Computed values

At the HSE06 hybrid DFT level, Al4As3Sb in Amm2 shows a computed widest gap near the Fermi level of 1.580 eV and a computed gap between filled and empty levels of 1.580 eV.
At the r2SCAN meta-GGA level, a Sn dopant on a Sc site (SnSc) in orthorhombic La₂ScTaO₇ in Imma (site fraction 1/4) shows a computed widest gap near the Fermi level of 4.012 eV and a computed gap between filled and empty levels of 0.000 eV.
According to HSE06 hybrid DFT, Mg substituting for Ga (site 1 of 2) in Ga2Al3P3Sb2 in Cm (1 in 6) has a computed widest gap near the Fermi level of 1.176 eV and a computed gap between filled and empty levels of 0.000 eV.
At the HSE06 hybrid DFT level, a sheet of ordered PtS₀.₇₅Se₁.₂₅ shows a computed widest gap near the Fermi level of 2.093 eV and a computed gap between filled and empty levels of 2.093 eV.
At the DFT-LDA level, Cd substituting for Li in LiLaC2N4 in P21/m (1 in 4) shows a computed widest gap near the Fermi level of 2.261 eV and a computed gap between filled and empty levels of 0.000 eV.
At the DFT-LDA level, an As dopant on a Se site (AsSe) in tetragonal BeCu₂SiSe₄ in I4̄2m (25% As doping) shows a computed widest gap near the Fermi level of 0.345 eV and a computed gap between filled and empty levels of 0.000 eV.
At the B3PW91 level, a Cs dopant on a K site (CsK) in rhombohedral KBS₂ (potassium metathioborate) in R3̄c (site fraction 1/6) shows a computed widest gap near the Fermi level of 4.211 eV and a computed gap between filled and empty levels of 4.211 eV.
According to M05, neutral antisite Al on the In sublattice (AlIn) in monoclinic InAlS₃ in C2/m (simulation box of 30 atoms) has a computed widest gap near the Fermi level of 3.249 eV and a computed gap between filled and empty levels of 3.249 eV.
Measurements on undoped AgAlO2 (β, cristobalite type) find a band gap of 2.95 eV. At the SCAN+rVV10 level, an As dopant on an Ag site (AsAg) in hexagonal AgAlO₂ (silver aluminate) in P6₃/mmc (site fraction 1/8) shows a computed widest gap near the Fermi level of 0.745 eV and a computed gap between filled and empty levels of 0.000 eV.
According to HSE06 hybrid DFT, BaMg2Sb2 in I4/mmm has a computed widest gap near the Fermi level of 0.868 eV and a computed gap between filled and empty levels of 0.868 eV.
In experiments on undoped CdSnO3 (ilmenite, R-3), the band gap is 3.07 eV. According to HSE06 hybrid DFT, a Hg dopant on a Cd site (HgCd) in ilmenite-type cadmium metastannate (site fraction 1/8) has a computed widest gap near the Fermi level of 2.555 eV and a computed gap between filled and empty levels of 2.555 eV.
According to r2SCAN+rVV10, a N dopant on an O site (NO) (site 1 of 2) in monoclinic CrPO₄F in C2/c (site fraction 1/16) has a computed widest gap near the Fermi level of 0.766 eV and a computed gap between filled and empty levels of 0.182 eV.
At the r2SCAN+rVV10 level, Ge substituting for Al in AgCuAl2S4 in I-42m (1 in 8) shows a computed widest gap near the Fermi level of 0.486 eV and a computed gap between filled and empty levels of 0.000 eV.
Measurements on LiCoPO4 (Pnma) find an optical gap of 4.6 eV (powder, main absorption edge in diffuse reflectance). Measurements on LiCoPO4 (olivine, Pnma) find an ordered moment of 3.35 μB (for Co). According to HSE06 hybrid DFT, monoclinic LiCoPO₄ (lithium cobalt phosphate) in C2/c has a computed widest gap near the Fermi level of 4.410 eV, a computed gap between filled and empty levels of 4.410 eV and a largest spin moment on one atom of 2.704 μB.
According to PBE0, a neutral H vacancy (site 2 of 3) in CsB3H8 in Cmcm (72-atom cell) (remark: doubtful) has a computed widest gap near the Fermi level of 3.133 eV.
In the lab, undoped GaN (2H, P63mc) shows a band gap of 3.39 eV (300 K). According to r2SCAN+D3(BJ), a Ti dopant on a Ga site (TiGa) in rock-salt gallium nitride (site fraction 1/27) has a computed widest gap near the Fermi level of 1.412 eV and a computed gap between filled and empty levels of 0.000 eV.
At the r2SCAN0 level, Se substituting for S in celestine (SrSO4) in Pnma (25% Se) shows a computed widest gap near the Fermi level of 8.248 eV and a computed gap between filled and empty levels of 8.248 eV.
According to r2SCAN meta-GGA, an In dopant on a Mg site (InMg) (site 2 of 4) in rhombohedral ordered Mg₀.₈₇₅Zn₀.₁₂₅O in R3̄m (4.76% In doping) (remark: doubtful) has a computed widest gap near the Fermi level of 3.438 eV.
According to DFT (PBEsol), an In dopant on a Zn site (InZn) in monoclinic ZnTiNb₂O₈ in P2 (site fraction 1/4) has a computed widest gap near the Fermi level of 2.663 eV and a computed gap between filled and empty levels of 0.000 eV.
According to HISS, an Al dopant on a Ge site (AlGe) (site 2 of 2) in monoclinic ordered Sn₀.₂₅Ge₀.₇₅O₂ in C2 (site fraction 1/6) has a computed widest gap near the Fermi level of 3.743 eV, a computed gap between filled and empty levels of 1.720 eV, a net spin moment of the cell of 1 μB and a largest spin moment on one atom of 0.427 μB.
At the M08-HX level, Mn substituting for Cr in CrF5 in Pbcm (1 in 4) (remark: doubtful) shows a computed widest gap near the Fermi level of 5.653 eV.
At the HSE06 hybrid DFT level, monoclinic CaP₂N₄ in Cc shows a computed widest gap near the Fermi level of 5.006 eV and a computed gap between filled and empty levels of 5.006 eV.
At the HISS level, a Ge dopant on a P site (GeP) in monoclinic KPO₂H₂ in C2/c (site fraction 1/4) (remark: doubtful: this method may have relaxed the cell to another structure than the given one) shows a computed widest gap near the Fermi level of 3.979 eV, a computed gap between filled and empty levels of 3.136 eV and a largest spin moment on one atom of 0.466 μB.
According to HSE06+D3(BJ), orthorhombic ReCl₂Br₂ in Immm has a computed widest gap near the Fermi level of 2.150 eV, a computed gap between filled and empty levels of 2.150 eV and a largest spin moment on one atom of 1.382 μB.